When orthorhombic Zn₆SSe₂Te₃ (space group Aem2, orthorhombic) is calculated with r²SCAN+rVV10+SOC (remark: doubtful: it includes the strain energy of another functional's geometry), the ΔE vs. Pmm2 order is -1.039 meV atom⁻¹.
When triclinic Ag₂CdBr₂I₂ (space group P1, triclinic) is calculated with r²SCAN, the atomic volume is 35.1 Å³/atom.
We ran PET-OMat-S (machine-learned potential) on CsNaMnCl4Br2 (space group I-4m2) and found that its formation energy per atom is -1.42 eV per atom.
We ran GGA-PBEsol on monoclinic La₂NTeF (space group C2/m, monoclinic) (remark: doubtful) and found that its hole effective mass (harmonic mean over directions) is 0.636 m0.
We ran rigid-ion Morse (force field) on rhombohedral MgAl₂GeO₆ (space group R3, rhombohedral) and found that its atomic volume is 9.1 Å³/atom.
We ran GGA-PBEsol on orthorhombic HfTi₂Cu₄Si₄ (space group Imm2, orthorhombic) (biaxial ε∥ = -1%, (010) plane) and found that its atomic volume is 13.5 Å³/atom.
We ran PET-OMat-S (machine-learned potential) on Na2FeH4 (space group I4/mmm) and found that its frequency of the lowest Γ-point optical mode (negative values denote imaginary frequencies) is 180.4 cm^-1.
We ran GGA-PBEsol on cubic AlN (space group F4̄3m, cubic) (+4.5% shear deformation between [110] and [001]) and found that its computed direct band gap is 3.834 eV. Experiment gives AlN (F-43m) a smallest direct gap of 5.93 eV (film, spectroscopic ellipsometry).
We ran OFR2 on tetragonal IrRh₂Pt₁₂ (space group I4/m, tetragonal) (external pressure of 20 GPa) and found that its density of states within about 0.4 eV of the Fermi energy is 1.409 states/eV per atom.
We ran GGA-PBEsol on tetragonal CoNi₅Cu₄ (space group P4/mmm, tetragonal) (uniaxially strained by -2.4% along [100]) (remark: doubtful) and found that its spin polarization P close to the Fermi level is -32.72 %.
We ran PET-OMat-S+D3(BJ) (machine-learned potential) on tetragonal Pb₂Hg₃Te₅ (space group I4̄m2, tetragonal) (remark: without LO-TO splitting) and found that its top zone-centre optical mode is 126 cm^-1.
When CeAuGe (space group P63mc) is calculated with mBEEF, the computed band gap is 0.00 eV.
We ran MACE-MPA-0 (machine-learned potential) on tetragonal MgCo₄In₃ (space group P4/mmm, tetragonal) and found that its formation energy per atom is 0.11 eV per atom.
We ran r²SCAN on tetragonal Ba₄PbO₅ (space group I4/m, tetragonal) and found that its formation energy per atom is -2.43 eV per atom.
We ran GGA-PBEsol on spinel CuRh₂Se₄ and found that its formation energy per atom is -0.40 eV per atom.
We ran GGA-PBEsol on tetragonal ZrHf₂N (space group P4/nmm, tetragonal) and found that its single-crystal elastic constant C33 is 202.2 GPa, its single-crystal elastic constant C44 is 87.07 GPa, its Poisson's ratio (Hill) is 0.265, its polycrystalline longitudinal elastic wave velocity vl is 4.768 km/s, its transverse wave speed cT in a polycrystalline solid is 2.697 km/s and its Debye temperature (elastic) is 348.0 K.
We ran r²SCAN on tetragonal Al₃Cu₄ (space group I4/mmm, tetragonal) (uniaxially strained by -1% along [001]) and found that its atomic volume is 12.8 Å³/atom.
When orthorhombic Lu₅N₃O₃ (space group Pmm2, orthorhombic) is calculated with HSE12, the computed band gap is 3.71 eV.
When trigonal Sn₂ZnCdTe₄ (space group P3m1, trigonal) (biaxial ε∥ = +2%, (0001) plane) is calculated with r²SCAN+rVV10, the cell length a is 4.418 angstrom, the length of lattice vector c is 16.89 angstrom, the mass density is 5.385 g cm⁻³, the average nearest-neighbor distance ⟨dNN⟩ is 2.788 angstrom, the distance from tellurium to the closest atom in its first coordination shell is 2.634 angstrom and the maximum distance from Te to its first-shell neighbors is 2.963 angstrom.
When trigonal Sr₂In₆Ge (space group P3̄m1, trigonal) is calculated with MS-PBEl, the formation energy per atom is -0.32 eV per atom.
We ran SG4 on monoclinic AlRh (space group C2/m, monoclinic) (using the AlCu cell parameters) and found that its density of states within about 0.2 eV of the Fermi energy is 0.519 states/eV per atom.
We ran r²SCAN on triclinic Sr₄As₂ClBr (space group P1, triclinic) and found that its formation energy per atom is -1.93 eV per atom.
We ran PBEsol+U on anatase (TiO₂) (biaxial ε∥ = +2%, (001) plane) and found that its total energy per atom referenced to zero strain is 8.678 meV atom⁻¹ and its avg. in-plane stress (+ = tension) is 6.041 GPa.
We ran EAM (force field) on Ta8Pt (space group I4/mmm) and found that its frequency of the lowest Γ-point optical mode (negative values denote imaginary frequencies) is 60.54 cm^-1.
We ran MACE-MPA-0 (machine-learned potential) on orthorhombic Fe₂Au₅Si (space group Pbam, orthorhombic) (remark: not the ground state; doubtful: it relaxed to a cell whose proportions differ from the given one's by over 8%; without LO-TO splitting) and found that its top zone-centre optical mode is 256 cm^-1.
We ran N12-SX on rhombohedral PbCdSTe (space group R3m, rhombohedral) and found that its computed direct band gap is 1.136 eV.
We ran GGA-PBEsol on trigonal TiCo₂NiSi₅ (space group P3m1, trigonal) and found that its atomic volume is 13.1 Å³/atom.
We ran r²SCAN+D3(BJ)-ATM on monoclinic La₃Cu₂Zn₄ (space group C2/m, monoclinic) and found that its density of states within about 0.2 eV of the Fermi energy is 0.769 states/eV per atom.
We ran GGA-PBEsol on trigonal Li₂GeF₆ (space group P321, trigonal) and found that its computed band gap is 6.34 eV.
When VRu3 (space group I4/mmm) is calculated with GGA-PBEsol, the atomic volume is 13.3 Å³/atom.
When orthorhombic YAgAl (space group Imm2, orthorhombic) is calculated with HSE12s, the atomic volume is 21.8 Å³/atom.
We ran vdW-DF3-opt1 on tetragonal NbCr₆Mo (space group P4/mmm, tetragonal) (+3.38% shear deformation between [100] and [001]) and found that its density of states within about 0.2 eV of the Fermi energy is 0.566 states/eV per atom.